Task: estimate the r2SCAN result for RbCdSbCl6 (space group P312) (-1.2% biaxial strain parallel to (0001)).
Answer: strain energy 0.873 meV per atom and average in-plane normal stress (+ tensile, − compressive) -0.334 GPa

Task: estimate the HSE06 result for K3Ag2AuAs2 (space group C2/m) (-2.4% biaxial strain parallel to (001)).
Answer: calculated lowest direct bandgap 1.382 eV

Task: estimate the MACE-MPA-0+D3(BJ) (machine-learned potential) result for Cd4SSe2Te (space group P-4m2).
Answer: bulk modulus 46 GPa

Q: What does r2SCAN-L give for cubic TiS2 (space group Fd-3m) (-1.6% [001] uniaxial strain)?
A: The average volume per atom is 19.4 Å3/atom.
Measurements on unstrained TiS2 (C2/m) find a volume of 39.12 Å³/atom (diffraction).

Q: What does r2SCAN give for AgAu3In4O8 (space group Imm2) (remark: doubtful: the gap is so narrow that the bands may be inverted)?
A: The directionally averaged hole effective mass (harmonic mean) is 0.583 m₀.

Q: What does r2SCAN give for wurtzite CdO (space group P63mc) (relaxed from Cmc2_1)?
A: The elastic tensor component C33 is 94.15 GPa, the elastic tensor component C44 is 19.02 GPa, the ΔE relative to the WZ phase is 0.000 meV per atom, the Voigt-Reuss-Hill Poisson ratio ν_VRH is 0.427, the longitudinal acoustic velocity (polycrystalline average) is 4.335 km/s and the S-wave velocity of the polycrystalline material is 1.547 km/s.

Task: estimate the LAK result for PbZn4S3Se2 (space group R3m) (remark: doubtful: it includes the strain energy of another functional's geometry).
Answer: formation energy from the elements -0.88 eV/atom

Q: What does HSE06 give for Ag3PSe4 (space group P-43m) (remark: doubtful)?
A: The calculated lowest direct bandgap is 1.101 eV.

Task: estimate the PBEsol result for AgSbTe2 (space group Cmmm).
Answer: DOS within ~0.2 eV of EF 0.410 states/eV per atom, Fermi velocity averaged over the Fermi surface 8.018 10⁵ m/s and energy relative to the Amm2 phase 6.75 meV per atom

Q: What does PBEsol+DMFT give for RhCo3N (space group Pm-3m)?
A: The largest lasting magnetic moment of any d shell in the paramagnetic regime is 0.749 μ_B, the maximum instantaneous local moment of a d shell is 1.620 μ_B and the m*/m_band is 2.104.

Task: estimate the SevenNet-l3i5 (machine-learned potential) result for HfTiVS6 (space group P3m1) (remark: doubtful: it includes the strain energy of another functional's geometry).
Answer: formation energy from the elements -1.18 eV/atom

Q: What does PBEsol give for Cs3Rb2AuSbAs (space group R3m)?
A: The average volume per atom is 39.2 Å3/atom.

Task: estimate the HSE06 result for Ta2Pt2S6TeSe (space group Cm) (remark: doubtful: it includes the strain energy of another functional's geometry).
Answer: formation energy from the elements -0.63 eV/atom

Task: estimate the GLLB-SC result for SeS (space group P1) (+2% biaxial strain parallel to (001)).
Answer: calculated energy gap 3.10 eV

Task: estimate the GFN1-xTB (tight binding) result for SnSi5Ge6 (space group C222).
Answer: softest optical mode frequency at q = 0 (negative if unstable) 52.40 1/cm

Q: What does PBEsol+SOC give for TiCo (space group Pm-3m) (-3.6% uniaxial deformation along [111], cell otherwise fixed) (remark: doubtful)?
A: The net spin moment is 0.30 μ_B/atom.

Q: What does PBEsol give for Ta4VW5 (space group P4/mmm)?
A: The average volume per atom is 16.1 Å3/atom.

Q: What does r2SCAN give for SrCaPd2Sn4Si2 (space group C2)?
A: The DOS within ~0.2 eV of EF is 0.333 states/eV per atom.

Q: What does B1WC give for VS2H (space group R3m) (+3% uniaxial deformation along [1-100], cell otherwise fixed)?
A: The calculated lowest direct bandgap is 2.913 eV.

Q: What does PBEsol give for MgSc2Se4 (space group I-4)?
A: The Debye temperature from elastic constants is 161.2 K.

Task: estimate the BEEF-vdW result for Sc8Si2N2Se3S (space group C2/m).
Answer: DOS within ~0.4 eV of EF 0.341 states/eV per atom

Task: estimate the LAK result for CoCuAl2 (space group I4/mmm) (-1% [110] uniaxial strain).
Answer: DOS within ~0.2 eV of EF 0.472 states/eV per atom

Task: estimate the HSE06 result for Mg3SSe2 (space group Immm).
Answer: calculated lowest direct bandgap 2.901 eV and median of the optical transition energies 7.104 eV

Task: estimate the HSE06+D3 result for C18H12F4 (space group P-1) (-2% [010] uniaxial strain).
Answer: a-axis lattice constant 6.748 Å, cell length b 7.148 Å, c-axis lattice parameter 7.691 Å, theoretical density 1.467 g/cm3, mean nearest-neighbour distance 1.165 Å and min. C–1NN distance 1.080 Å
In the lab, C18H12F4 (P-1) shows a = 6.752, b = 7.414, c = 7.515 Å (single crystal, 183 K, single-crystal X-ray diffraction, on the paper's own axes).

Task: estimate the PBEsol+SOC result for UAu2Si2 (space group I4/mmm).
Answer: DOS within ~0.4 eV of EF 1.285 states/eV per atom, maximum site-projected spin moment 1.970 μ_B and magnitude of the largest atomic orbital magnetic moment 2.636 μ_B
Experiment gives it an ordered moment of 0.9 μB (for U, give or take 0.1, in an up-up-down pattern of equal moments, at 2 K, by neutron diffraction and magnetisation, on a single crystal).

Task: estimate the SevenNet-0 (machine-learned potential) result for AuCu2GeTe4 (space group Ama2).
Answer: average volume per atom 28.2 Å3/atom

Q: What does PET-OMat-S (machine-learned potential) give for Ti2Au2AlTl (space group P-4m2)?
A: The elastic tensor component C44 is 55.01 GPa, the Voigt-Reuss-Hill Poisson ratio ν_VRH is 0.312, the longitudinal acoustic velocity (polycrystalline average) is 4.062 km/s, the S-wave velocity of the polycrystalline material is 2.122 km/s and the Debye temperature from elastic constants is 258.9 K.

Q: What does mTASK give for Mg2SbAs3 (space group Cmc21)?
A: The conduction-band effective mass is 0.48 m₀.

Task: estimate the PET-OMat-S (machine-learned potential) result for Zr4W (space group I4/m).
Answer: elastic tensor component C44 19.66 GPa, Voigt-Reuss-Hill Poisson ratio ν_VRH 0.375, longitudinal acoustic velocity (polycrystalline average) 3.767 km/s, S-wave velocity of the polycrystalline material 1.685 km/s and Debye temperature from elastic constants 203.0 K

Task: estimate the v2-sregTM result for hexagonal Ti3Sn (+1.5% [0001] uniaxial strain) (remark: doubtful: the average over energy may be far from the value at the Fermi level itself, and can even change the other way).
Answer: DOS within ~0.2 eV of EF 1.106 states/eV per atom

Q: What does HSE06 give for Mg3Al2SiO8 (space group Cm)?
A: The calculated lowest direct bandgap is 5.440 eV.

Task: estimate the PBEsol+D3(BJ) result for C4H5N3O2 (space group P1) (at a pressure of 6 GPa).
Answer: directionally averaged hole effective mass (harmonic mean) 1.339 m₀